DFT-PBEsol run on Ge3C (P-4m2, tetragonal) finished: transverse elastic wave velocity in the polycrystal = 3.380 km s⁻¹, θD from the mean sound velocity = 435.2 K
DFT-PBEsol run on ordered AlP0.75Sb0.25 (P1, triclinic), Si atom occupying a P lattice site (site 2 of 3), site fraction 1/12 finished: energy of substitution = 2.06 eV
DFT-PBEsol run on TiCo (R-3m) finished: density of states N(E) averaged over approximately EF ± 0.4 eV = 1.121 states/eV per atom
PBE0@PBE run on ordered Ga0.5Al0.5N (P3m1, trigonal), neutral Ga self-interstitial, cell size N_atoms = 36 finished: theoretical HOMO-LUMO gap = 1.628 eV, total magnetic moment per cell = 1 μB, maximum atom-resolved spin moment = 0.133 μB
DFT-PBE run on iron palladium (R-3m, rhombohedral) finished: density of states N(E) averaged over approximately EF ± 0.4 eV = 0.974 states/eV per atom, spin polarization ratio near the Fermi energy = -65.07 %, maximum atom-resolved spin moment = 2.911 μB [experiment: FePd (P4/mmm): ordered moment 3.01 μB (for Fe, extrapolated from room temperature to 0 K, by neutron diffraction)]
HSE06@PBE run on silicon monophosphide (C2/m, monoclinic), nanosheet, 2L finished: VBM depth below vacuum = 5.67 eV
CHGNet 0.3.0 (machine-learned potential) run on magnesium zinc cadmium telluride (Mg3ZnCd2Te6) (Cm, monoclinic), (010) surface, film thickness 6.8 Å finished: specific surface energy = 0.15 J m-2
DFT-PBEsol run on BaSrGa3Al (P3m1), Na substituting for Sr, 1 in 4 finished: cell parameter a = 4.386 Å, unit-cell parameter c = 9.693 Å, mean dopant–neighbour distance over the 12 closest atoms = 3.429 Å, volume change per atom = -1.018 %
PBE+U+D3(BJ) run on zinc telluride finished: average volume per atom = 28.3 Å3/atom [experiment: volume 28.22 Å³/atom (diffraction)]
rev-vdW-DF2 run on palladium nickel silicide (PdNiSi2) (P21/m, monoclinic), (001) surface, film thickness 17.5 Å (remark: doubtful: the k-mesh, or the interpolation on it, may be too coarse) finished: density of states N(E) averaged over approximately EF ± 0.2 eV = 0.368 states/eV per atom
DFT-PBE run on KBiO3 (R-3c), (11-20) surface, 12.1 Å film finished: specific surface energy = 0.65 J m-2
PBE+D3(BJ) run on TiSnS3Se (P3m1, trigonal), As atom occupying a Se lattice site, site fraction 1/4 (remark: doubtful) finished: total magnetic moment per cell = 0.212 μB, maximum atom-resolved spin moment = 0.035 μB